| Compound | Symmetry | System | experimental value | Method | Remark | Result |
|---|---|---|---|---|---|---|
| α-Y2Si2O7 | - | - | - | optB88-vdW | - | theoretical minimum vertical band gap 4.992 eV |
| NiAg2CuIn2 | P3m1 | (0001)-plane biaxial strain: -4.5% | - | OFR2 | - | DOS near E_F (about ±0.2 eV) 0.314 states/eV per atom |
| FePt3Cd2 | P4/mmm | with the lattice vectors of FePt3Zn2 | - | r2SCAN | - | DOS near E_F (about ±0.2 eV) 0.434 states/eV per atom; spin polarization around the Fermi energy -42.35 %; largest local spin magnetic moment μ_spin 3.294 Bohr magnetons |
| Cr5Fe3 | Cmmm | - | - | MACE-MPA-0 (machine-learned potential) | - | formation energy from the elements 0.1 eV/atom |
| Sr2Zn3Ga4Si | P-4m2 | - | - | PBEsol | - | atomic volume 20 Å³/atom |
| paramontroseite VO2 | Pnma | -2% [001] uniaxial strain | VO2 (Pnma): a = 9.446 Å (quoted from Muller and Joubert, on the paper's own axes); unstrained VO2 (paramontroseite, orthorhombic, Pnma): density = 4 g/cm³ | r2SCAN | - | a-axis lattice constant 9.389 Å; unit-cell edge length b 2.841 Å; cell parameter along the c axis 4.711 Å; mass density 4.384 g/cc; average nearest-neighbor distance 1.844 Å; min. O–1NN distance 1.833 Å |
| LaCo2Zn2 | I4/mmm | with the lattice vectors of LaPt2Zn2 | - | PBEsol | - | polycrystalline transverse sound velocity 1.728 km/s; θ_D from elastic constants 214.3 K |
| C6H6 | Pbca | - | volume = 10.30 Å³/atom (150 K, diffraction) | r²SCAN+rVV10 | - | atomic volume 9 Å³/atom |
| Ru3CuAl4 | Pmmm | - | - | PET-OMat-S (machine-learned potential) | without LO-TO splitting | maximum zone-center phonon frequency (no LO-TO splitting) 393 cm⁻¹ |
| CoPd2IrGe8 | C2 | - | - | r2SCAN | - | atomic volume 16 Å³/atom |
| PbOsF6 | R-3m | - | - | PBEsol | without LO-TO splitting | maximum zone-center phonon frequency (no LO-TO splitting) 616 cm⁻¹ |
| MgHf2Pt4Zn | R-3m | - | - | PBEsol | - | formation energy from the elements -0.9 eV/atom |
| Ga3AlAsBi3 | Pmm2 | - | - | WC | - | DOS near E_F (about ±0.2 eV) 0.067 states/eV per atom |
| Ru5Ni2Sn4 | P3m1 | - | - | r2SCAN | - | formation energy from the elements 0.1 eV/atom |
| SrZnIn | C2/m | - | - | PET-OMAD-S (machine-learned potential) | - | modulus of rigidity (Hill average) 24.13 GPa; E_VRH 59.90 GPa; Poisson's ratio (Voigt–Reuss–Hill average) 0.241; longitudinal wave velocity of the polycrystalline aggregate 3.494 km/s; polycrystalline transverse sound velocity 2.041 km/s; θ_D from elastic constants 228.7 K |
| NiGaSe2 | Pmm2 | - | - | SOGGA | - | DOS near E_F (about ±0.4 eV) 0.628 states/eV per atom |
| LiAg2TaSe4 | I-4 | -1.5% [100] uniaxial strain | - | SG4 | - | atomic volume 25 Å³/atom |
| Ge4SiC | P3m1 | - | - | rSCAN | - | DOS near E_F (about ±0.2 eV) 0.080 states/eV per atom |
| Ir4Bi4TeS3 | R3 | - | - | PBEsol | - | harmonic mean of the directional hole effective masses 0.330 m₀; median optical transition energy E_med 2.416 eV |
| PtNi7Si8 | Cm | - | - | LDA | - | DOS near E_F (about ±0.4 eV) 0.292 states/eV per atom |
| Cs2NaSbO4 | I-4 | under an applied pressure of 2 GPa | - | PBEsol | - | atomic volume 20 Å³/atom |
| Ag2AuIn | P4/mmm | - | - | r2SCAN | - | elastic stiffness coefficient c13 86.06 GPa; elastic stiffness coefficient c33 119.9 GPa; elastic stiffness coefficient c44 30.19 GPa; Poisson's ratio (Voigt–Reuss–Hill average) 0.399 |
| C6H8Al2O4 | P-1 | -1% [001] uniaxial strain | - | GW (G₀W₀@HSE06) | - | theoretical minimum vertical band gap 5.956 eV |
| SnHgS2 | P3m1 | - | - | LDA | doubtful: it includes the strain energy of another functional's geometry | formation energy from the elements -0.3 eV/atom |
| Ba4AgAu2Bi | R3m | R3m atomic arrangement with 50% mixed pairs | - | PET-OMat-S (machine-learned potential) | - | atomic volume 36 Å³/atom |
| 9R-ZnS | - | - | density = 4.13 g/cm³ (matraite (3R), calculated from cell for pure ZnS, X-ray), a = 3.82, c = 28.08 Å (9R) | r2SCAN | - | mass density 4.132 g/cc; average nearest-neighbor distance 2.333 Å; a-axis lattice constant 3.808 Å; cell parameter along the c axis 28.07 Å; average nearest-neighbor distance at the 4-coordinate Zn site 2.334 Å |
| Ti3Cr2 | I4/mmm | - | - | SevenNet-l3i5 (machine-learned potential) | - | bulk elastic modulus 158 GPa |
| MnNb2Se6 | C2/m | - | - | r²SCAN+rVV10 | not the ground state | formation energy from the elements -0.8 eV/atom |
| PtAg3 | P63/mmc | started as P63/mmc | - | PBEsol | - | bulk elastic modulus 130 GPa |
| GaAl4PAs4 | Imm2 | - | - | r²SCAN+D3(BJ) | doubtful | electron band mass 0.33 m₀ |
| HgCN2 | P21/c | (001)-plane biaxial strain: -1% | - | r²SCAN+rVV10 | - | theoretical energy band gap 2.1 eV |
| Be2CuInTe4 | I-42m | - | - | PBEsol | doubtful | static dielectric constant ε_0 12 |